Computed values

monoclinic O1 Rb2 S3 Y2 [Pm, no. 6] | r²SCAN | density ρ: 3.786 g/cm3 | mean NN distance: 2.684 Å | unit-cell parameter a: 6.777 Å | b-axis lattice constant: 3.907 Å | lattice parameter c: 7.979 Å | angle between the a and c axes of the conventional cell: 106.9 deg
trigonal Cd2 O1 Te1 [P3m1, no. 156], under 2 GPa pressure | PBE | average volume per atom: 24.4 A^3/atom
hexagonal C2 Si1 Zr1 [P6_3mc, no. 186] | GLLB-SC | theoretical VBM–CBM gap: 1.59 eV
tetragonal hafnium silicate (HfSiO4) [P-4m2, no. 115] | PBEsol | average volume per atom: 9.9 A^3/atom [measured: HfSiO4 (I41/amd): volume 10.73 Å³/atom (diffraction)]
SrCaAl4Si4 [P2/m], -2% biaxial strain in the (001) plane | PBEsol (remark: doubtful) | mean density of states in a window of roughly ±0.2 eV centred on EF: 0.109 states/eV per atom
β-silicon nitride [P6_3/m, no. 176], initialized in the P63/m phase | revPBE (remark: doubtful: it includes the strain energy of another functional's geometry) | energy relative to the P31c phase: 1.24 meV/atom
tetragonal Al2 O6 Ti1 Y1 [I-42m, no. 121] | SevenNet-l3i5 (machine-learned potential) | formation energy: -2.93 eV per atom
orthorhombic Hf1 O6 Pb2 Sn1 [Pmm2, no. 25] | SevenNet-0 (machine-learned potential) | average volume per atom: 14.4 A^3/atom
rhombohedral C2 Nb1 Ta1 [R-3m, no. 166] | PET-OMat-S (machine-learned potential) | formation energy: -0.58 eV per atom
tetragonal Al1 As3 Ga2 [P-4m2, no. 115], ε_biax = +4.5% in the (110) plane | GFN1-xTB (tight binding) | strain energy Es: 20.46 meV/atom | mean in-plane stress (negative in compression): 2.962 GPa
orthorhombic Nb1 Rb1 Se3 [Amm2, no. 38] | HSEsol | theoretical VBM–CBM gap: 0.22 eV
As2Br2ClI3, sheet | PBEsol+D3 | formation energy: -0.66 eV per atom